First-principles data

Calculations on sodium on the strontium site (Na_Sr) in rhombohedral Sr2LaFeO6 (strontium lanthanum iron oxide) in R-3, No. 148 (on 1 of 6 sublattice sites) with DFT (PBE) yield a net spin moment of the cell of 10 μB and a largest spin moment on one atom of 2.410 μB.
Calculations on monoclinic ScBSO2 in Cc, No. 9 with MACE-MPA-0 (machine-learned potential) yield a bulk modulus of 116 GPa.
Calculations on the monoclinic intermetallic Ru2Rh(001) surface in C2/m, No. 12 (d_slab = 18.4 Å) with r2SCAN meta-GGA yield a density of states within about 0.2 eV of the Fermi level of 1.050 states/eV per atom.
Calculations on a neutral Ti vacancy in TiIrO4 in Cmmm (24-atom cell, from the pure elements) with PW91 (remark: doubtful: it includes the strain energy of another functional's geometry) yield a formation energy of 9.54 eV.
Calculations on neutral antisite tellurium on the bismuth sublattice (Te_Bi) (site 1 of 2) in trigonal GeBi4Te7 in P-3m1, No. 164 (36-atom cell, chemical potentials of the pure elements) with DFT-LDA yield a formation energy of 1.14 eV.
With PBEsol+U, we obtain for tetragonal molybdic anhydride in P4/nmm, No. 129 a volume of 13.9 Å³ per atom. Experimentally, MoO3 (Pnma) has a volume of 12.68 Å³/atom (293 K, diffraction).
With DFT (PBEsol), we obtain for the monoclinic niobium(IV) telluride(010) surface in C2/m, No. 12 (d_slab = 5.5 Å) a surface energy of 0.71 J/m².
Calculations on tetragonal intermetallic AlCo in P4/mmm, No. 123 with DFT (PBEsol) yield a density of states within about 0.4 eV of the Fermi level of 0.421 states/eV per atom.